Simulation summary

At the r2SCAN level, CsMnCoAs₂ (P4/mmm) shows a crystal density of 5.53 g/cm³, a signed distance to the hull of all other phases (positive above) of 21 meV per atom, an atomization energy per atom of 3.35 eV atom⁻¹ and an electronic DOS g(E_F) of 0.44 per eV per atom.

According to PBE, Hf₃Ni₄Si₄ (Immm) has a shear modulus of 110 GPa and an elastic modulus of 273 GPa.

At the r²SCAN+U fit to orders level, Mn₂CrCl₆ (Pnnm) (transition: Néel) shows a mean-field T_N from exchange constants fitted to magnetic orderings of 97 K, a θ_CW (fit to energies of magnetic configurations) of -86 K, a width of the magnon spectrum from mapping the energies of magnetic orders onto a spin model of 12 meV and a magnon velocity from energy mapping of 4.8 km s⁻¹.

According to PBE, NaAgS (Fddd) has a crystal density of 3.77 g/cm³ and an atomization energy per atom of 2.87 eV atom⁻¹.

According to r2SCAN, UTa2WC4 (P63/mmc) has a V/N of 11.7 Å^3/atom.

According to r²SCAN+U, PdMoF₇ (Imma) has a site magnetic moment (max.) of 1.34 μB, a saturation magnetization of 0.08 T and an energetic preference for ferromagnetism over the lowest-lying alternative ordering of -16 meV per magnetic atom.

According to HSE06, Na3Lu3Te2O12 (P1) has a theoretical E_gap of 5.15 eV.

At the r2SCAN level, KZnGe (P63/mmc) shows an enthalpy of formation of -0.08 eV atom⁻¹.

According to r²SCAN+rVV10, Mn₂NiAl (P4mm) has a site magnetic moment (max.) of 3.73 μB, a saturation magnetization of 0.00 T, a magnitude of the spin polarization at the Fermi level of 0.0 % and an energetic preference for ferromagnetism over the lowest-lying alternative ordering of -160 meV per magnetic atom.

At the r2SCAN level, BeCo₂O₄ (Fd3̄m) shows a shear modulus of 145 GPa and an elastic modulus of 364 GPa.

According to r2SCAN, Li₃LuP₂ (P3̄m1) has a V/N of 15.5 Å^3/atom.

At the r²SCAN+U level, Na₂Fe₃O₅ (P3̄m1) shows an enthalpy of formation of -1.70 eV atom⁻¹.

As measured, BaCO3 (Pnma) has a density of 4.3 g/cm³ (synthetic). At the r2SCAN level, BaCO₃ (R3̄c) shows a crystal density of 3.84 g/cm³, a signed distance to the hull of all other phases (positive above) of 75 meV per atom and an atomization energy per atom of 6.01 eV atom⁻¹.

According to HSE06, Cs2LiInF6 (Fm-3m) has a theoretical direct band gap of 7.74 eV.

According to BEEF-vdW against the same mixture, Ca2PF (Pmmn) (compare: mixture) has a BEEF-vdW energy relative to the mixture of competing phases of 9 meV per atom.

According to LDA, TlP₆Br (Pc) has an enthalpy of formation of -0.12 eV atom⁻¹.

In experiments on Mg2GeO4 (Fd-3m), the volume is 10.01 Å³/atom (diffraction). At the r2SCAN level, gamma-Mg₂GeO₄ shows a V/N of 10.0 Å^3/atom.

At the PBE level, K2Sn2O3 (I213) shows a theoretical E_gap of 1.32 eV.

According to PBE, Cs3Au5Zn (P4/mmm) (no spin) has a V/N of 45.0 Å^3/atom.

According to PBE, Tb₂TiB₆ (P6/mmm) has an enthalpy of formation of -0.68 eV atom⁻¹.

At the r2SCAN level, Lu₂FeGa₈ (P4/mmm) shows a total magnetic moment per atom of 0.00 μB per atom.

At the r2SCAN level, CeScSb (I4/mmm) shows a crystal density of 6.00 g/cm³ and an atomization energy per atom of 4.50 eV atom⁻¹.

Measurements on Li2MnO3 (C2/m) find a volume of 8.24 Å³/atom (diffraction). According to r²SCAN+U, Li2MnO3 (Fddd) has a V/N of 8.2 Å^3/atom.

At the r²SCAN+U level, Fe₂VO₄ (Imma) shows a theoretical direct band gap of 1.09 eV.